Measurements on Ba2ZrO4 (I4/mmm) find a = 4.205, c = 13.587 Å (diffraction). r2SCAN meta-GGA predicts that Ruddlesden-Popper Ba2ZrO4 in I4/mmm has a cell parameter a of 4.197 Å, a lattice parameter c of 13.47 Å, a density of 6.018 g/cm3, a mean nearest-neighbour distance of 2.256 Å and an average distance between Zr and its 6 nearest neighbours of 2.106 Å.

As measured, KTaO3 (Pm-3m) has a volume of 12.69 Å³/atom (298 K, diffraction). TM predicts that KTaO₃ in Cmmm has a volume per atom of 13.4 Å³ per atom.

HSE06 hybrid DFT predicts that TiZr₅C₃ in R3 (on the lattice of TiTa5C3) has a mean density of states in a window of roughly ±0.2 eV centred on E_F of 0.431 states/eV per atom.

DFT-LDA predicts that Al₂S₂Se in Imm2 has a m_h* (harmonic average over directions) of 0.740 mₑ.

DFT-LDA gives Hg₂CdZnTe₄ in I-4 an incompressibility of 48 GPa.

HSE06 hybrid DFT predicts that Cs₂K₂Mg₄SbAs₃ in I4mm (+1.5% biaxial strain in the (001) plane, other dimensions held) has a mean nearest-neighbour distance of 3.047 Å, a smallest first-neighbour distance of antimony of 2.909 Å and a longest center-to-vertex distance in the Sb coordination polyhedron of 2.909 Å.

HSE06 hybrid DFT gives AuCuCoSn in P3m1 a mean density of states in a window of roughly ±0.2 eV centred on E_F of 0.279 states/eV per atom, a mean carrier speed at the Fermi energy of 6.412 10⁵ m/s, a Voigt–Reuss–Hill shear modulus of 21.42 GPa, a Hill-averaged Young's modulus of 59.98 GPa, an elastic tensor component C11 of 125.4 GPa and an elastic tensor component C12 of 101.7 GPa.

r2SCANh predicts that CdHgS₂ in R3m has a computed VBM–CBM gap of 1.06 eV.

DFT (PBEsol) predicts that B2PAs in P-4m2 (remark: without LO-TO splitting) has a top zone-centre optical mode of 756 cm-1.

OFR2 gives CrAu₃ in Pm-3m (remark: not the ground state) a mean density of states in a window of roughly ±0.4 eV centred on E_F of 0.436 states/eV per atom and a maximum site-projected spin moment of 3.839 μ_B.

DFT (PBEsol) predicts that B20 CoSi in P213 (+3% uniaxial strain along [111], other dimensions held) has a lowest Γ-point phonon frequency excluding acoustic modes (imaginary reported as negative) of 180.4 cm-1.

HSE06 hybrid DFT predicts that BaCuGe in P6₃/mmc (remark: doubtful: it includes the strain energy of another functional's geometry) has a formation enthalpy of -0.37 eV atom⁻¹.

r2SCAN+D3(BJ) predicts that BiAsSe in C2/m has a volume per atom of 27.5 Å³ per atom.

HSE06 hybrid DFT predicts that Al₂PAs in R3m (+2.25% biaxial strain in the (0001) plane, other dimensions held) has a computed VBM–CBM gap of 2.16 eV.

r2SCAN meta-GGA gives ScAlO₃ in P2₁/m (+3% biaxial strain in the (100) plane, other dimensions held) a total (electronic + ionic) dielectric constant of 11.5.

HSE06 hybrid DFT gives BaTiAs2O8 in P-3m1 a density of 4.158 g/cm3, a mean nearest-neighbour distance of 1.795 Å, a cell parameter a of 5.376 Å, a lattice parameter c of 7.389 Å and an avg. NN distance at the As site (4 neighbors) of 1.673 Å.